First-principles data

Calculations on Cu2Pd2Sn (I4mm, #107) with vdW-DF-cx yield a density of states within about 0.2 eV of the Fermi level of 0.343 states/eV per atom.
With PBEsol, we obtain for Ag2ZnPbO4 (I-4) a volume of 15.3 Å³ per atom.
Calculations on AlBaMg (I4/mmm, #139) (under uniaxial strain of -1% in the [110] direction) with HSE06 yield a theoretical band gap of 0.00 eV.
Calculations on tetradymite-type Sb2SeTe2 (R-3m, #166) (sheared by +6.75% between the [1-100] and [0001] axes) with PET-OMAD-S+D3(BJ) (machine-learned potential) yield a lowest optical phonon at the zone centre (negative if imaginary) of 44.51 cm⁻¹.
With WC, we obtain for C6Si5W (P3m1, #156) a density of states within about 0.4 eV of the Fermi level of 0.181 states/eV per atom.
With r2SCAN, we obtain for Pd4Au (Immm) (+1.5% biaxial strain in the (010) plane, other dimensions held) (remark: without LO-TO splitting) a highest zone-center phonon of 183 cm⁻¹.
With HSE06, we obtain for Fr2MoCuI6 (Fm-3m) (at 0.5 GPa) (remark: not the ground state; without LO-TO splitting) a highest zone-center phonon of 174 cm⁻¹.
Calculations on FRbSe2Sn (P2_1/m, #11) with HSE06 yield a theoretical band gap of 1.83 eV.
With PBEsol, we obtain for GaPtV2 (P4/mmm, #123) a volume of 13.7 Å³ per atom.
With PBEsol, we obtain for Ti4Zn (I4/mmm, #139) (under biaxial strain of -2.4% in the (100) plane) a volume of 15.6 Å³ per atom.
With BLYP+D3(BJ), we obtain for AlGaNP (Pmc2_1, #26) a hole mass (harmonic mean over directions) of 0.489 m_e.
Calculations on PdPt (P-6m2, #187) with HSE06 (remark: doubtful: it includes the strain energy of another functional's geometry) yield a formation energy of 0.01 eV per atom.
Calculations on AlCu (P6/mmm, #191) (at the lattice parameters of NiAl) with r2SCAN+SOC yield a density of states within about 0.2 eV of the Fermi level of 0.254 states/eV per atom.
Calculations on Zn5SSe4 (I-4) with r2SCAN+D3(BJ)-ATM yield a formation energy of -0.87 eV per atom.
With r2SCAN, we obtain for GeN2Sr (I-42d, #122) an electron effective mass of 0.30 electron masses.
With PBEsol, we obtain for Ag2YBiTe4 (P2/m) a bulk modulus of 58 GPa.
With PBEsol, we obtain for Bi2O2Se (I4/mmm, #139) (under biaxial strain of +2% in the (100) plane) a volume of 18.7 Å³ per atom. Measurements on unstrained Bi2O2Se (I4/mmm) find a volume of 18.49 Å³/atom (diffraction).
Calculations on AuMgSe4Zn2 (I-42m, #121) (under biaxial strain of +2.4% in the (001) plane) with BLYP yield a volume of 27.5 Å³ per atom.
Calculations on GaNaO2 (I-42d, #122) with HSEsol yield a theoretical smallest direct gap of 4.381 eV.
Calculations on BaMgZn2Al2 (P-3m1) with HSE06 yield a density of states within about 0.2 eV of the Fermi level of 0.411 states/eV per atom.
With PET-OMat-S (machine-learned potential), we obtain for LiBeP (P63/mmc) an elastic constant C44 of 20.48 GPa, a Poisson's ratio (Hill average) of 0.195, a longitudinal speed of sound in a polycrystal of 7.495 km/s, a transverse speed of sound in a polycrystal of 4.615 km/s and an elastic Debye temperature of 627.9 K.
With HISS, we obtain for Al2HfMn3 (P4/mmm, #123) a lowest optical phonon at the zone centre (negative if imaginary) of 104.2 cm⁻¹.
With PET-OMat-S (machine-learned potential), we obtain for CrRu5 (Cmmm, #65) a volume of 13.5 Å³ per atom.
With PBEsol, we obtain for La2OS2 (Ibam, #72) a bulk modulus of 83 GPa.